B3LYP predicts that topaz-OH (Al2SiO4(OH)2) in Pnma has a formation energy from the elements of -2.61 eV per atom.
rVV10 predicts that L12 CrPt3 has a magnetization M of 0.68 μB/atom. In experiments on it, the net moment is 0.63 μB/atom (from the magnetisation, on an annealed alloy).